Simulation summary

As2Te3 (arsenic(III) telluride) (space group P2_1/m) | HSE06+D3 | volume per atom: 26.1 Å^3/atom [expt.: As2Te3 (C2/m): volume = 28.35 Å³/atom (300 K, diffraction)]
KAgHfTe3 (space group P2_1/m) | r2SCAN+rVV10 | volume per atom: 30.3 Å^3/atom
Sm2Te3 (samarium sesquitelluride) (space group Immm) | r2SCAN+rVV10 | volume per atom: 36.8 Å^3/atom
ScHf4NbSi4 (space group Pm) | r2SCAN | volume per atom: 17.8 Å^3/atom
OsIr7Be4Ga4 (space group I4mm), no spin | r2SCAN | volume per atom: 12.4 Å^3/atom
Ho2Mn2O7 pyrochlore | r2SCAN+rVV10 | volume per atom: 10.8 Å^3/atom
HfPd5 (space group Cmmm) | r2SCAN+rVV10 | volume per atom: 15.3 Å^3/atom
SrSiTeO6 (space group P312) | HSE06 | volume per atom: 12.8 Å^3/atom
Ti2SnO5 (space group P2_1/m) | r2SCAN | volume per atom: 14.0 Å^3/atom
SrLaMnNbO6 (space group Pc) | HSE06 | volume per atom: 13.2 Å^3/atom
ZrNbCu (space group P4/nmm) | r2SCAN | volume per atom: 17.5 Å^3/atom
ordered Hg0.8Cd0.2Se (space group I-4) | r2SCAN | volume per atom: 29.4 Å^3/atom
Y3VO6 (space group R-3) | r2SCAN+U | volume per atom: 13.6 Å^3/atom
SrV3O6 (space group Immm) | r2SCAN | volume per atom: 11.2 Å^3/atom
Cu48AlSn15 (space group Fmm2) | r2SCAN | volume per atom: 13.9 Å^3/atom
Mg(SCN)2 (space group C2/c) | HSE06 | volume per atom: 18.6 Å^3/atom